Formula & Space group & System & Functional & Remark & Theoretical band gap [eV] & observed \\
\hline
monoclinic HfSSe & P2/m, No. 10 & - & PBE+D3(BJ) & - & 0.38 & - \\
trigonal AlBN$_2$ & P3m1, No. 156 & biaxial ε$_∥$ = +3%, (0001) plane & GW (G0W0@LDA) & - & 6.00 & - \\
tetragonal ordered Ge$_{0.2}$Si$_{0.8}$C & I$\bar{4}$m2, No. 119 & - & LDA & - & 1.33 & - \\
rhombohedral SnPbS$_2$ & R$\bar{3}$m, No. 166 & - & LDA & - & 0.00 & SnPbS2 (Pnma): optical gap 1.05 eV \\
orthorhombic KNbO$_3$ (potassium niobate) & Amm2, No. 38 & - & GW (G0W0@PBEsol) & - & 3.50 & - \\
rhombohedral ordered PbS$_{0.5}$Se$_{0.5}$ & R$\bar{3}$m, No. 166 & uniaxial [1$\bar{1}$00] strain of -1.5% & HSE06 & - & 0.78 & unstrained PbS0.5Se0.5 (alloy, Fm-3m): band gap 0.33 eV (300 K) \\
Mg2SnSiN4 & I-4 & - & TPSS & - & 2.15 & - \\
monoclinic Na$_3$Bi$_2$ & C2/c, No. 15 & uniaxial [100] strain of +1.2% & PBE & - & 0.00 & - \\
trigonal ordered In$_{0.25}$Ga$_{0.75}$Te & P3m1, No. 156 & - & LDA & doubtful: the gap is so narrow that the bands may be crossed or inverted & 0.13 & - \\
monoclinic Mg$_3$Al$_2$N$_4$ & C2/c, No. 15 & - & r²SCAN0 & - & 5.27 & - \\
trigonal TiAgAl$_2$ & P3m1, No. 156 & constrained to the TiNiAl$_2$ lattice & r2SCAN & - & 0.00 & - \\
wurtzite cadmium sulfide & P6$_3$mc, No. 186 & uniaxial [11$\bar{2}$0] strain of -2.4% & PBE0 & - & 2.65 & unstrained CdS (wurtzite, P63mc): band gap 2.45 eV (direct) \\
tetragonal ordered Si$_{0.5}$Ge$_{0.5}$O$_2$ & I4$_1$md, No. 109 & - & revTPSS & - & 3.37 & - \\
rutile-type silica & - & at a pressure of 8 GPa & HSE06@PBE & - & 7.96 & SiO2 (P42/mnm) at ambient pressure: optical gap 8.75 eV (single crystal, 290 K, optical absorption threshold) \\
trigonal ordered MoS$_{1.5}$Te$_{0.5}$ & P3m1, No. 156 & uniaxial [0001] strain of +1.5% & PBEsol & - & 0.36 & - \\
Ti4Mo2AlSn & R-3m & - & PBEsol & - & 0.00 & - \\